Computed values

- InTe (P$\bar{6}$m2), 2D form, 1 monolayer: GGA-PBEsol computed electronic band gap 1.55 eV [measured: InTe (P63/mmc): band gap 1.8 eV (film, 2 layers, scanning tunnelling spectroscopy)]